r²SCAN+rVV10 predicts that rhombohedral Zr₅N₆F₂ [R3̄m] has a net magnetization of 0.00 μB per atom.

r²SCAN+U predicts that Al4Mo2O9 [P-3c1] has a crystal density of 5.11 g cm⁻³ and a ΔE vs. competing phases of 61 meV/atom.

r²SCAN+rVV10 gives CH3NH3TlGe2Br6 [R3] a crystal density of 4.01 g cm⁻³ and a cohesive energy of 3.24 eV/atom.

HSE06 with spin-orbit coupling gives orthorhombic CuHgAlTe₃ [C222₁] a ΔEg (smallest vertical gap minus band gap, HSE06 with SOC) of 0.00 eV and a spin–orbit lowering of the HSE06 gap Eg of 0.24 eV.

HSE06 hybrid DFT predicts that TiGe2F8 [Pc] has a calculated Eg (direct) of 4.32 eV and a calculated band gap in the presence of spin-orbit coupling of 4.31 eV.

r2SCAN meta-GGA predicts that HgZn3Te4 [I-42m] has an atomic volume of 30.1 Å³/atom.

r2SCAN meta-GGA predicts that monoclinic KNb₅O₈ [C2/m] has a crystal density of 5.75 g cm⁻³, a ΔE vs. competing phases of 77 meV/atom and a cohesive energy of 6.47 eV/atom.

r²SCAN+rVV10 predicts that tetragonal BaAc₅Sb₂Te₃S [P4/mmm] has a crystal density of 7.23 g cm⁻³, a ΔE vs. competing phases of 58 meV/atom, a cohesive energy of 4.94 eV/atom and an electronic density of states at the Fermi level N(EF) of 0.38 per eV per atom.

r2SCAN meta-GGA predicts that the (101̄0) face of hexagonal Ba₉Pd₆O₂ [P6̄2m] has a specific surface energy of 0.31 J m⁻².

r2SCAN meta-GGA predicts that CuMg4O5 [I4/mmm] has a bulk modulus B0 of 173 GPa.

r2SCAN meta-GGA predicts that trigonal AgVTeO₆ [P3̄1c] has a crystal density of 5.61 g cm⁻³, a ΔE vs. competing phases of 36 meV/atom and a cohesive energy of 4.39 eV/atom.

r2SCAN meta-GGA predicts that the (101) surface of LuY9Co8Al6 [Pm] has a specific surface energy of 1.23 J m⁻².

r2SCAN meta-GGA predicts that the (130) face of monoclinic Cu₇ZnTa₇TcN₁₆ [C2/m] has a specific surface energy of 1.15 J m⁻².

r2SCAN meta-GGA predicts that orthorhombic La₂SiC [Cmcm] has a net magnetization of 0.00 μB per atom.

r2SCAN meta-GGA predicts that a neutral N monovacancy in rhombohedral Li₂₄Hf₁₂AsN₂₃ [R3] (in the nitrogen-rich limit) has a ΔEf of 4.37 eV.

r2SCAN meta-GGA predicts that trigonal Tl₂₃Ga(P₂O₇)₆ [P31m] has a ΔHf of -1.79 eV/atom.

r2SCAN meta-GGA predicts that hexagonal Zr₃O [P6₃22] has an atomic volume of 18.0 Å³/atom. Measurements on Zr3O (R-3c) find a volume of 17.83 Å³/atom (diffraction).

r²SCAN+rVV10 predicts that hexagonal CsTa₃SnSb₄ [P6/mmm] has a calculated bandgap of 0.00 eV.

r2SCAN meta-GGA gives Cs2Pd3Se4 [Fmmm] a crystal density of 5.62 g cm⁻³, a ΔE vs. competing phases of -84 meV/atom and a cohesive energy of 3.51 eV/atom.

r2SCAN meta-GGA gives the (101̄7) face of rhombohedral Ag₄ScSn₃Te₈ [R3̄m] a work function Φ of 4.86 eV.

r2SCAN meta-GGA predicts that the (0001) surface of Zn2Mo3O8 [R-3m] has a specific surface energy of 0.66 J m⁻².

r2SCAN meta-GGA predicts that monoclinic Rb₆K₁₂Tm₅AgV₁₂O₄₈ [C2/m] has a crystal density of 4.03 g cm⁻³ and a ΔE vs. competing phases of 14 meV/atom.

r²SCAN+rVV10 predicts that LiMg2InO4 [Cmmm] has a crystal density of 4.87 g cm⁻³, a ΔE vs. competing phases of 41 meV/atom and a cohesive energy of 4.88 eV/atom.

r2SCAN meta-GGA predicts that the (101) surface of HfTi2N3 [Pnma] has a specific surface energy of 1.82 J m⁻².

r2SCAN meta-GGA gives GeO2 [I4/m] a ΔHf of -1.75 eV/atom. Experiment gives GeO2 (hexagonal, P3121) a formation enthalpy of -132.58 kcal/mol (298 K, fluorine bomb calorimetry).

r2SCAN meta-GGA predicts that the (102) surface of Ba2ScGaSnO3 [P4/nmm] has a specific surface energy of 0.67 J m⁻².

r²SCAN+rVV10 gives monoclinic Hf₁₂Ta₂CdGa₄C₈Bi₄ [P2/m] a calculated bandgap of 0.00 eV.

r2SCAN meta-GGA gives hexagonal K₃Bi₇O₉Se₃ [P6₃] a bulk modulus B0 of 23 GPa.

r2SCAN meta-GGA gives the (001) face of tetragonal W₃Pd [P4/nmm] (remark: on (001), next to Pd) a kinetic barrier to dissociative adsorption of H₂O gas with the r2SCAN meta-GGA of 0.46 eV, an Ea(H₂O* dissociation, r2SCAN) of 1.01 eV and a r2SCAN transition-state energy for H₂O dissociation of 0.46 eV.

r²SCAN+rVV10 predicts that monoclinic SbO(SO₄)F [P2₁/c] has a conduction-band density of states effective mass of 0.48 m0, a hole density-of-states effective mass of 14.74 m0, a minimum interband spacing to the next-higher band over near-edge electron states of 1.02 eV, a smallest principal value of the conduction-band effective mass tensor of 0.40 m0, an effective electron mass mn* in the direction of largest mass of 0.57 m0 and an energy separation between the CBM and the opposite-spin conduction band edge of 0.00 eV.

r2SCAN meta-GGA predicts that tetragonal SrNiBN [P4/nmm] has a crystal density of 5.40 g cm⁻³, a ΔE vs. competing phases of 29 meV/atom, a cohesive energy of 5.19 eV/atom and an electronic density of states at the Fermi level N(EF) of 0.08 per eV per atom.

BEEF-vdW, on RPBE's structures gives the (001) face of monoclinic ZrTa₃C₃As₂ [P2/m] (slab: large) a ΔE_CO* (BEEF-vdW) of -0.07 eV.